compound	symmetry	system	theory	remark	volume [Å³ per atom]	experimental value
barium tin titanium oxide Ba3SnTi2O9	P4/mmm	at 16 GPa	WC	-	12.2	-
gold phosphide Au2P3	C2/m	+3% uniaxial strain parallel to [001]	DFT (PBEsol)	-	18.7	unstrained Au2P3 (C2/m): volume 18.77 Å³/atom (diffraction)
cubic LaAlO3	-	+2.4% biaxial strain parallel to (111)	MACE-MPA-0 (machine-learned potential)	-	11.5	unstrained LaAlO3 (Pm-3m): volume 11.08 Å³/atom (diffraction)
In2Ga3P3As2	Cm	-	PET-OMAD-S+D3(BJ) (machine-learned potential)	-	22.5	-
hafnium zirconium oxide Hf3ZrO8	I-42m	-1.5% biaxial strain parallel to (100)	DFT (PBEsol)	-	10.6	-
Sr2SbTaO6	I4/m	-	SevenNet-0 (machine-learned potential)	-	14.7	-
Al4Se3S	P3m1	-	PBEsol+D3(BJ)	-	23.0	-
NaLaTi2O6	I-42m	-	MS2	-	11.5	-
vanadium aluminum antimonide V6AlSb	Pm-3	-	SevenNet-l3i5 (machine-learned potential)	-	14.5	-
V8CN	P4/mmm	at 6 GPa	DFT (PBE)	-	12.0	-
hcp Co	P6_3/mmc	-	DFT (PBEsol)	-	10.4	volume 11.08 Å³/atom (diffraction)
AgInAsCl	P3m1	-2% biaxial strain parallel to (0001)	PET-MAD-S 1.6 (machine-learned potential)	-	27.4	-
WMoS3Se	P3m1	-	GFN1-xTB (tight binding)	doubtful: it relaxed to a cell whose proportions differ from the given one's by over 8%	17.7	-
intermetallic MoOsHgZn	P4mm	at 8 GPa	MACE-MPA-0 (machine-learned potential)	doubtful: it relaxed to a cell whose proportions differ from the given one's by over 8%	15.6	-
GaAl4As5	I-4	-	GFN1-xTB (tight binding)	-	22.1	-
ZB InP	-	+1.5% biaxial strain parallel to (001)	DFT (PBEsol)	-	25.6	unstrained InP (F-43m): volume 25.41 Å³/atom (diffraction)